Calculated properties

## wurtzite AlN in P6_3mc, hexagonal, biaxial ε∥ = -0.5%, (0001) plane
DFT (PBEsol) results
perpendicular strain ε⊥ along the (0001) normal: 0.298 %

## delta-TiH2 in Fm-3m, at 2 GPa
DFT (PBE) results
DOS within ~0.2 eV of EF: 0.576 states/eV per atom
mean Fermi speed: 1.913 10⁵ m/s

## intermetallic W2CoNi in Pmmm, orthorhombic
SevenNet-0 (machine-learned potential) results
Hill shear modulus: 34.07 GPa
Young's modulus E in the Hill approximation: 97.84 GPa
polycrystalline Poisson's ratio ν (Hill average): 0.436
isotropic aggregate VP: 4.444 km/s
polycrystalline transverse sound velocity: 1.500 km/s
θD from the mean sound velocity: 214.4 K

## intermetallic IrCuAl2 in P4/mmm, tetragonal
DFT (PBEsol) results
bulk resistivity × MFP, directional mean: 9.630 10⁻¹⁶ Ω m²
(ρλ)_ab: 8.366 10⁻¹⁶ Ω m²
product of resistivity and electron mean free path along the c direction: 13.80 10⁻¹⁶ Ω m²
polycrystalline Poisson's ratio ν (Hill average): 0.388
isotropic aggregate VP: 5.046 km/s
polycrystalline transverse sound velocity: 2.162 km/s

## α-BeO4S, biaxial ε∥ = -2.4%, (001) plane
DFT-LDA results
average volume per atom: 11 Å³/atom
measured: unstrained BeO4S (I-4): volume = 11.59 Å³/atom (diffraction)

## NiCuSn in I4mm
DFT (PBEsol) results
density: 9.395 g/cm^3
mean distance to the closest neighbouring atom: 2.590 Å
lattice constant a: 3.272 Å
unit-cell parameter c: 7.957 Å
⟨dNN⟩ (Sn site, 14-fold coordination): 2.845 Å

## CHfN3Ti3 in P4mm, tetragonal
DFT (PBEsol) results
lowest Γ-point phonon frequency excluding acoustic modes (imaginary reported as negative): 137.3 cm⁻¹
ab-plane electron-phonon resistivity at 300 K: 23.08 μΩ cm
phonon resistivity ρph parallel to c at T = 300 K: 38.10 μΩ cm
EPC constant λ: 0.692
conduction-electron mean free path at 300 K: 3.801 nm

## cubic AsB, uniaxial strain ∥ [110]: -2.25%
PET-MAD-S 1.6 (machine-learned potential) results
total energy per atom referenced to zero strain: 6.494 meV per atom
axial stress under uniaxial loading (tensile positive): -6.839 GPa

## K2PtBr4 in P4/mmm
PET-OMAD-S (machine-learned potential) results
elastic modulus C44: 5.87 GPa
polycrystalline Poisson's ratio ν (Hill average): 0.257
isotropic aggregate VP: 2.211 km/s
polycrystalline transverse sound velocity: 1.264 km/s
θD from the mean sound velocity: 130.2 K

## intermetallic HfMo2 in Fd-3m, cubic
DFT (PBEsol) results
calculated Eg: 0.0 eV
measured: HfMo2 (Laves): band gap = 0 eV (a metal, no gap)

## Si2GeSn in P-4m2, -1% biaxial strain in the (001) plane
CHGNet 0.3.0 (machine-learned potential) results
total energy per atom referenced to zero strain: 0.712 meV per atom
half-trace of the in-plane stress tensor (compression negative): -0.499 GPa

## lutetium nickel silicide LuNi2Si2 in I4/mmm, tetragonal
DFT (PBEsol) results
formation energy: -0.9 eV atom⁻¹

## N2SiW in P3m1, trigonal
DFT (PBEsol) results
remark: without LO-TO splitting
top zone-centre optical mode: 977 cm⁻¹

## half-Heusler FeSbTa in F-43m, cubic
DFT (r2SCAN) results
remark: without LO-TO splitting
top zone-centre optical mode: 274 cm⁻¹

## CaCd2As2 in P-3m1
DFT (PBEsol) results
density: 5.857 g/cm^3
mean distance to the closest neighbouring atom: 2.761 Å
lattice constant a: 4.378 Å
unit-cell parameter c: 7.085 Å
⟨dNN⟩ (Cd site, 4-fold coordination): 2.729 Å
measured: density = 5.74 g/cm³ (CaAl2Si2 type, X-ray density, X-ray diffraction), a = 4.391, c = 7.184 Å (CaAl2Si2 type, X-ray diffraction)

## indium aluminum nitride In2AlN3 in P-3m1, trigonal, [0001], [11-20] shear strain component = +1.5%
DFT (PBEsol) results
lowest Γ-point phonon frequency excluding acoustic modes (imaginary reported as negative): 110.8 cm⁻¹
mean κ_lat (T = 300 K): 7.498 W/(m K)
in-plane (⊥ c) lattice thermal conductivity at 300 K: 7.545 W/(m K)
lattice thermal conductivity κL along c at 300 K: 7.402 W/(m K)
average κL at 300 K (isotopically pure): 7.502 W/(m K)

## zinc-blende CdTe, biaxial ε∥ = +1.5%, (001) plane
DFT (PBEsol) results
density: 5.749 g/cm^3
mean distance to the closest neighbouring atom: 2.825 Å
shortest Te–neighbor distance in the first coordination shell: 2.825 Å
d_max from Te to its first coordination shell: 2.825 Å
perpendicular strain ε⊥ along the (001) normal: -2.050 %
measured: unstrained CdTe (cubic, F-43m): density = 5.87 g/cm³ (300 K)

## fluorite-type H2Sc in Fm-3m, cubic
PET-OMAD-S (machine-learned potential) results
bulk elastic modulus: 96 GPa
measured: bulk modulus = 114 GPa

## fluorite-type PtSn2 in Fm-3m, cubic, uniaxial strain ∥ [111]: -1.5%
DFT (PBEsol) results
room-temperature resistivity: 12 μΩ cm

## intermetallic Zr2Ni in I4/mcm, tetragonal, pressurized to 6 GPa
DFT (PBEsol) results
product of resistivity and electron mean free path along the c direction: 12.11 10⁻¹⁶ Ω m²

## intermetallic Li3Ag in Pm-3m, cubic
DFT (PBEsol) results
average volume per atom: 16 Å³/atom

## zinc oxide ZnO in F-43m, cubic, biaxial ε∥ = -1%, (001) plane
PBE0@PBE results
calculated Eg: 3.2 eV
measured: unstrained ZnO (zinc blende, F-43m): band gap = 3.27 eV

## CaF3K fluoroperovskite in Pm-3m, cubic
DFT (r2SCAN) results
average volume per atom: 17 Å³/atom

## MoGe in P-6m2
DFT-LDA results
average volume per atom: 15 Å³/atom

## intermetallic Ti3Mo3Al2 in R32, rhombohedral
DFT (PBEsol) results
bulk elastic modulus: 171 GPa

## 4H-Ag in P6_3/mmc, hexagonal, biaxial ε∥ = -3%, (0001) plane
DFT-LDA results
DOS within ~0.2 eV of EF: 0.262 states/eV per atom
mean Fermi speed: 14.15 10⁵ m/s
half-trace of the in-plane stress tensor (compression negative): -9.870 GPa

## CHfN2Nb2 in I4/mmm, tetragonal
PET-OMAD-S (machine-learned potential) results
average volume per atom: 11 Å³/atom

## ScAlN2 in P3m1
DFT (PBEsol) results
formation energy: -1.6 eV atom⁻¹

## CsCl-type InPd
DFT (r2SCAN) results
DOS within ~0.2 eV of EF: 0.314 states/eV per atom
mean Fermi speed: 11.54 10⁵ m/s
intraband plasma frequency ωp (isotropic average): 8.027 eV
bulk resistivity × MFP, directional mean: 8.976 10⁻¹⁶ Ω m²

## As2BGa in I-42d, tetragonal
DFT (PBEsol) results
θD from the mean sound velocity: 458.4 K

## cesium rubidium iodide Cs2RbI3 in P-3m1, trigonal
PET-OMAD-S (machine-learned potential) results
average volume per atom: 44 Å³/atom

## intermetallic LaGa2 in P6/mmm, hexagonal
PW91 results
calculated Eg: 0.0 eV
measured: band gap = 0 eV (a metal, no gap)